- ordered SnCdSe0.5Te1.5 in #6: GGA-PBEsol mean atomic volume 32 Å^3/atom
- Mg2Y2Cu2As3P in Cm: GGA-PBEsol mean atomic volume 20 Å^3/atom
- zinc-blende GaN in F-43m: Stillinger-Weber (force field) mean atomic volume 11 Å^3/atom [experimental value: GaN (P63mc): volume = 11.52 Å³/atom (diffraction)]
- RbCsTe in #129: r²SCAN mean atomic volume 51 Å^3/atom
- YAgAl in P-6m2: r²SCAN mean atomic volume 22 Å^3/atom
- Zn6SeSTe4 in #23, (010) in-plane biaxial strain of -1.6%: HSE mean atomic volume 23 Å^3/atom
- Pd5ZnP in P4/mmm: r²SCAN mean atomic volume 15 Å^3/atom
- B5N4As in Imm2: N12 (remark: doubtful: it relaxed to a cell whose proportions differ from the given one's by over 8%) mean atomic volume 7 Å^3/atom
- ordered AlAs0.4Sb0.6 in #119: PET-OMAD-S+D3(BJ) (machine-learned potential) mean atomic volume 26 Å^3/atom
- gamma′-TiCo3, (111) in-plane biaxial strain of -1.2%: GGA-PBEsol mean atomic volume 11 Å^3/atom [experimental value: unstrained TiCo3 (Pm-3m): volume = 11.38 Å³/atom (diffraction)]
- Mg3NiO4 in Pm-3m, -3% uniaxial strain along [110]: r²SCAN mean atomic volume 9 Å^3/atom
- MgZn4Se3Te2 in R3m: GGA-PBEsol mean atomic volume 25 Å^3/atom
- Fe2CoPd in #65: PET-OMat-S (machine-learned potential) mean atomic volume 13 Å^3/atom
- Sc6YGaO12 in #148: r2SCAN+D3(BJ) mean atomic volume 12 Å^3/atom
- ordered Hf0.5Ti0.5Se2 in #10, (100) in-plane biaxial strain of +1%: optB88-vdW mean atomic volume 25 Å^3/atom
- Li2ZnSiS4 in I-42m: WC mean atomic volume 19 Å^3/atom
- AgCuZnPbSe4 in #82: DFT-LDA mean atomic volume 24 Å^3/atom
- CdZr2Al in #123: PET-OMAD-S (machine-learned potential) mean atomic volume 20 Å^3/atom
- LaYGaAl in Amm2: MACE-MPA-0 (machine-learned potential) mean atomic volume 27 Å^3/atom
- MgScCu2 in #225, (111) in-plane biaxial strain of -1%: HSE mean atomic volume 16 Å^3/atom
- TaS2 in #166, (0001) in-plane biaxial strain of -1.6%: rVV10 mean atomic volume 20 Å^3/atom [experimental value: unstrained TaS2 (Fmm2): volume = 35.06 Å³/atom (diffraction)]
- HfO2 in Pca21, at 5 GPa: DFT-LDA mean atomic volume 10 Å^3/atom [experimental value: HfO2 (P21/c) at ambient pressure: volume = 11.53 Å³/atom (diffraction)]
- Ag2Pd3Zn in #123: MS-B86bl mean atomic volume 15 Å^3/atom
- Hf4C3N in #221: HSE mean atomic volume 12 Å^3/atom